Computed values

| compound | space group | system | theory | remark | result | measured |
|---|---|---|---|---|---|---|
| Au₄Cu₃Li | I4/mmm, tetragonal | - | MACE-MPA-0 (machine-learned potential) | - | elastic constant C44 62.72 GPa; Poisson's ratio (Hill) 0.376; polycrystalline longitudinal sound velocity 3.298 km/s; transverse wave speed cT in a polycrystalline solid 1.471 km/s; ΘD (elastic) 199.8 K | - |
| ZrFeSi | P4/nmm, tetragonal | - | MACE-MPA-0 (machine-learned potential) | doubtful: it relaxed to a cell whose proportions differ from the given one's by over 8% | elastic constant C44 86.11 GPa; Poisson's ratio (Hill) 0.277; polycrystalline longitudinal sound velocity 6.751 km/s; transverse wave speed cT in a polycrystalline solid 3.748 km/s; ΘD (elastic) 502.8 K | - |
| UIr₂ | Fd-3m, cubic | - | PBEsol | - | elastic constant C44 125.2 GPa; maximum atom-resolved spin moment 1.097 μ_B; Poisson's ratio (Hill) 0.320; polycrystalline longitudinal sound velocity 4.455 km/s; transverse wave speed cT in a polycrystalline solid 2.295 km/s; ΘD (elastic) 296.9 K | Debye temperature 227 K (polycrystal, calorimetric, T^3 term of the specific heat) |
| AlBSb₂ | R3m, rhombohedral | - | PET-MAD-S 1.6 (machine-learned potential) | - | elastic constant C44 35.84 GPa; Poisson's ratio (Hill) 0.246; estimated Vickers hardness (empirical correlation) 6.193 GPa; polycrystalline longitudinal sound velocity 4.957 km/s; transverse wave speed cT in a polycrystalline solid 2.876 km/s; ΘD (elastic) 331.5 K | - |
| Y₂AuPt₃ | P4mm, tetragonal | - | SevenNet-0 (machine-learned potential) | - | elastic constant C44 15.05 GPa; Poisson's ratio (Hill) 0.399; polycrystalline longitudinal sound velocity 3.286 km/s; transverse wave speed cT in a polycrystalline solid 1.347 km/s; ΘD (elastic) 167.6 K | - |
| Fr₂HfF₆ | P-3m1, trigonal | - | PET-MAD-S 1.6 (machine-learned potential) | - | elastic constant C44 12.65 GPa; Poisson's ratio (Hill) 0.294; polycrystalline longitudinal sound velocity 2.255 km/s; transverse wave speed cT in a polycrystalline solid 1.219 km/s; ΘD (elastic) 144.7 K | - |
| VTaFe4 | F-43m | - | r²SCAN | doubtful: the cells may be in different spin or electronic states, so their differences needn't come from the stated change | elastic constant C44 119.1 GPa; maximum atom-resolved spin moment 2.415 μ_B | - |
| Ti2Cu2GeSiSb2 | P-4m2 | on the lattice of Zr2Cu2GeSiSb2 | PET-OMat-S (machine-learned potential) | - | elastic constant C44 28.80 GPa; Poisson's ratio (Hill) 0.313; polycrystalline longitudinal sound velocity 3.982 km/s; transverse wave speed cT in a polycrystalline solid 2.076 km/s; ΘD (elastic) 261.0 K | - |